DFT results

Heusler Rh2MnSi was studied in PBEsol+SOC, where its net magnetization equals 1.16 Bohr magnetons per atom.
Co4IrZr (#216) (+1.5% uniaxial strain along [001]) was studied in DFT-LDA, where its net magnetization equals 0.93 Bohr magnetons per atom.
Within DFT-LDA, TaNb2SiGe5 (#5) (-1.2% biaxial strain in the (001) plane) (remark: doubtful) is found to have a density of states within about 0.2 eV of the Fermi energy of 0.395 states/eV per atom.
Within r²SCAN+rVV10, NbSn2S3Se3 (R3) (at 4 GPa) is found to have a relative change in volume ΔV/V_0 of -9.242 %.
FeNiHf2O6 (R3) was studied in DFT (PBEsol) (remark: doubtful), where its calculated VBM–CBM gap equals 0.00 eV.
SnMgCs2S4 (#121) was studied in WC, where its cell volume per atom equals 28.8 Å³/atom.
Within HSE06 hybrid DFT, Cd3HfSe2Br6 (P21/c) is found to have a calculated VBM–CBM gap of 3.32 eV.
Within r2SCAN meta-GGA, Pb2Si5C5Sn2 (#160) is found to have a density of states within about 0.4 eV of the Fermi energy of 0.212 states/eV per atom.
Within r2SCAN meta-GGA, SnGaNb6 (#200) is found to have a volumetric mass density of 8.642 g/cc, an average nearest-neighbor distance of 2.637 Å, a unit-cell edge length a of 5.233 Å and a mean distance d_avg of the 12 nearest atoms from the Sn site of 2.943 Å.
ordered SrTe0.8Se0.2 (#12) was studied in MACE-MPA-0 (machine-learned potential), where its bulk modulus B equals 35 GPa.
Within TPSS, MgAl (C2/m) is found to have a density of states within about 0.2 eV of the Fermi energy of 0.405 states/eV per atom.
Within HSE06 hybrid DFT, TaBiO4 (#141) is found to have a cell volume per atom of 15.7 Å³/atom. Experiment gives TaBiO4 (Pnna) a volume of 13.72 Å³/atom (diffraction).